La3Rh4Ga4 (C2/m, No. 12); r2SCAN meta-GGA; volume per atom: 20.9 Å3/atom
Y2IrPtGa4 (Amm2, No. 38); r2SCAN meta-GGA; volume per atom: 18.3 Å3/atom
SrPdAl11 (C2/m, No. 12); r2SCAN meta-GGA; volume per atom: 17.6 Å3/atom
LaRh2Si2 (I4/mmm); r2SCAN meta-GGA; volume per atom: 17.6 Å3/atom
Mn3Co (P4/mmm, No. 123); r2SCAN meta-GGA; volume per atom: 13.1 Å3/atom
CaIn2S4 (Imma, No. 74); r2SCAN meta-GGA; volume per atom: 24.2 Å3/atom; vs experiment: CaIn2S4 (Fd-3m): volume 22.33 Å³/atom (diffraction)
La2MnRh3Sn4 (P-4m2, No. 115); r2SCAN meta-GGA; volume per atom: 22.3 Å3/atom
TlWSbO6 (Ima2, No. 46); r2SCAN meta-GGA; volume per atom: 15.2 Å3/atom
PdAuO2 (P63/mmc); r2SCAN meta-GGA; volume per atom: 13.5 Å3/atom
Sr3MgRh2O9 (P-3m1, No. 164); r2SCAN meta-GGA; volume per atom: 12.1 Å3/atom
Ti2MoC2 (C2/m, No. 12); r2SCAN meta-GGA; volume per atom: 11.8 Å3/atom
Ra2SrNpO6 (P21/c); r2SCAN+U; volume per atom: 17.8 Å3/atom